Calculated properties

At the WC level, La1 Rb1 Se2 (space group P-3m1, No. 164) shows a mean atomic volume of 34 Å3/atom. Measurements on La1 Rb1 Se2 (R-3m) find a volume of 33.60 Å³/atom (153 K, diffraction).

According to DFT-PBEsol, C2 Ga1 Ge1 Nb4 (space group P-6m2, No. 187) has a mean atomic volume of 14 Å3/atom.

At the DFT-HSE06 level, Ba3 Hf2 O9 Ti1 (space group P-3m1, No. 164) shows a mean atomic volume of 14 Å3/atom.

At the DFT-PBEsol level, Sr2RuRhGe2 (space group P-4m2) shows a mean atomic volume of 23 Å3/atom.

At the DFT-HSE06 level, Ca1 O6 Pd2 Ra1 (space group P3m1, No. 156) shows a mean atomic volume of 15 Å3/atom.

At the DFT-PBEsol level, ordered In0.5Al0.5N (space group Pmn21, No. 31) (-1.6% uniaxial strain along [010]) shows a mean atomic volume of 13 Å3/atom.

According to B1WC, HfNH (space group F-43m) has a mean atomic volume of 10 Å3/atom.

At the r2SCAN+SOC level, As2 Ba3 Cd3 H3 Sb1 (space group R3, No. 146) shows a mean atomic volume of 24 Å3/atom.

At the PET-OMAD-S (machine-learned potential) level, Al1 As3 B4 N2 (space group R3m, No. 160) shows a mean atomic volume of 12 Å3/atom.

According to vdW-DF3-opt2, Ni1 Rh1 Zn4 (space group I4/mmm, No. 139) has a mean atomic volume of 16 Å3/atom.

At the r2SCAN+rVV10 level, Au1 Cu4 (space group I4/m, No. 87) shows a mean atomic volume of 13 Å3/atom.

According to PET-MAD-S 1.6 (machine-learned potential), Ag1 As1 Ba2 (space group R-3m, No. 166) has a mean atomic volume of 39 Å3/atom.

According to SevenNet-l3i5 (machine-learned potential), Ga1 S1 (space group Pnnm, No. 58) has a mean atomic volume of 24 Å3/atom. As measured, Ga1 S1 (P63/mmc) has a volume of 21.57 Å³/atom (diffraction).

According to GFN1-xTB (tight binding), Al3 As2 P1 (space group I-4m2, No. 119) (+1.6% biaxial strain in the (110) plane) has a mean atomic volume of 22 Å3/atom.

According to DFT (LDA), ordered AlAs0.25Sb0.75 (space group Pmm2, No. 25) has a mean atomic volume of 27 Å3/atom.

According to Stillinger-Weber (force field), Cd4S3Te (space group Cm) has a mean atomic volume of 27 Å3/atom.